First-principles data

Within PBEsol, the Br(Te) defect (next to 2 Be and 2 Hg) in Zn2HgBeTe4 in Pmm2, orthorhombic (1-in-16 replacement) is found to have a substitutional energy of 0.48 eV.
KGeI3 in R3m, rhombohedral was studied in r2SCAN, where its electron effective mass m* equals 0.38 m0.
eta2-CuAl was studied in SevenNet-0 (machine-learned potential), where its average volume per atom equals 14.0 Å3/atom. Experimentally, it has a volume of 14.03 Å³/atom (diffraction).
The neutral S(Pd) defect in Pd3P2S8 in P-3m1, trigonal (26-atom supercell, referenced to the pure elements) was studied in PBE+D3(BJ), where its ΔEf equals 1.59 eV.